Computed values

ordered SbSeBr₀.₇₅Cl₀.₂₅ (P3m1, No. 156) | PET-OMat-S+D3(BJ) (machine-learned potential) | cell volume per atom 29.3 A^3/atom
AuNbTiMn (Cmm2, No. 35) | HSE06 hybrid DFT | cell volume per atom 16.9 A^3/atom
HfPt2S2Se4 (C2/m) | r²SCAN+D3(BJ) | cell volume per atom 22.0 A^3/atom
LiNa₂As₉ (C2/m, No. 12) | PET-OMat-S (machine-learned potential) | cell volume per atom 23.5 A^3/atom
Rh3Zn2In (P4/mmm) | GGA-PBEsol | cell volume per atom 14.1 A^3/atom
WSSe (R3m, No. 160), +1% biaxial strain in the (0001) plane | DFT-LDA | cell volume per atom 18.4 A^3/atom
LiScO₂ (P6₃/mmc, No. 194) | PBEsol+U | cell volume per atom 12.3 A^3/atom
In₃B₂NP₄ (R3m, No. 160) | GGA-PBEsol | cell volume per atom 17.4 A^3/atom
AlFe₃ (Fm-3m, No. 225) | GGA-PBEsol | cell volume per atom 11.3 A^3/atom
Y2AlN3 (Immm), +1.6% biaxial strain in the (010) plane | GGA-PBEsol | cell volume per atom 12.8 A^3/atom
NiNb₅ (P4/mmm, No. 123) | HSEsol | cell volume per atom 16.2 A^3/atom [measured: NiNb5 (Fd-3m): volume = 16.44 Å³/atom (diffraction)]
ordered Ba₀.₅Ca₀.₅I₀.₂₅Br₁.₇₅ (Cm, No. 8) | r²SCAN+D3(BJ) | cell volume per atom 38.9 A^3/atom
ordered Zn₀.₂₅Cd₀.₇₅S₀.₂₅Te₀.₇₅ (P3m1, No. 156) | DFT-LDA | cell volume per atom 29.7 A^3/atom
ordered Cd₀.₇₅Zn₀.₂₅Se (I-42m, No. 121) | HISS | cell volume per atom 26.9 A^3/atom
ordered Ge₀.₅Si₀.₅C (R3m, No. 160) | PET-OMAD-S (machine-learned potential) | cell volume per atom 11.5 A^3/atom
Hf₃C₂N (P-3m1, No. 164) | SevenNet-0 (machine-learned potential) | cell volume per atom 12.3 A^3/atom